Simulation summary

PET-OMat-S (machine-learned potential) gives monoclinic NbTi3C2 in #6 a bulk modulus B of 154 GPa.
MACE-MPA-0+D3(BJ) (machine-learned potential) gives Sr2K3TlO4 in Cm a bulk modulus B of 30 GPa.
PBEsol predicts that rhombohedral RbLaSSe in #160 has a bulk modulus B of 38 GPa.
rVV10 gives monoclinic Zr2SnSe5Te in #8 a bulk modulus B of 30 GPa.
PBEsol predicts that orthorhombic Al2Cu in #47 has a bulk modulus B of 85 GPa. Experimentally, Al2Cu (I4/mcm) has a bulk modulus of 117 GPa (powder, equation of state fit).
MACE-MPA-0 (machine-learned potential) gives tetragonal SrCuGe3 in #107 a bulk modulus B of 53 GPa.
PET-OMAD-S (machine-learned potential) predicts that monoclinic KNaIn2I2Br2 in #10 has a bulk modulus B of 17 GPa.
r²SCAN predicts that monoclinic magnesium pyrovanadate in #12 has a bulk modulus B of 120 GPa.
PBEsol predicts that tetragonal Mn3RuSn8 in #89 has a bulk modulus B of 98 GPa.
PBEsol gives CsSbTeO6 in P312 a bulk modulus B of 52 GPa.
PET-OMat-S (machine-learned potential) predicts that tetragonal AgHg2GaTe4 in #121 has a bulk modulus B of 35 GPa.
PBEsol predicts that cubic Cs2NaLuI6 in #225 has a bulk modulus B of 14 GPa.